Calculated properties

Within r2SCAN, Co2TcO4 [Imma] is found to have a max. atomic spin moment m<sub>s</sub> of 2.680 μ_B.

Cs<sub>4</sub>PF [Pmn2<sub>1</sub>, #31] was studied in MACE-MPA-0 (machine-learned potential) (remark: doubtful: it relaxed to a cell whose proportions differ from the given one's by over 8%), where its cell volume per atom equals 50 A^3/atom.

Na<sub>3</sub>Cr<sub>2</sub>Co<sub>2</sub>O<sub>8</sub> [Pmmn, #59] was studied in PBE+U, where its max. atomic spin moment m<sub>s</sub> equals 2.830 μ_B.

MoWO<sub>6</sub> [P4mm, #99] (+1.5% biaxial strain parallel to (001)) was studied in PBEsol, where its strain energy E<sub>s</sub> equals 8.151 meV per atom and its mean in-plane stress (negative in compression) equals 6.501 GPa.

Within rSCAN, HfTiO<sub>4</sub> [Pmmm, #47] is found to have a direction-averaged hole mass m<sub>h</sub> (harmonic mean) of 2.142 m_0.

Sc<sub>4</sub>HgPb [P-6m2, #187] was studied in PBEsol, where its D(E) averaged from about 0.2 eV below to about 0.2 eV above E<sub>F</sub> equals 1.401 states/eV per atom.

rock-salt CsF [Fm-3m, #225] was studied in PET-OMAD-S (machine-learned potential), where its cell volume per atom equals 26 A^3/atom. Measurements on it find a volume of 27.11 Å³/atom (diffraction).

Within PET-OMat-S (machine-learned potential), Hf3Ti4N7 [Immm] is found to have an E<sub>form</sub> of -1.8 eV/atom.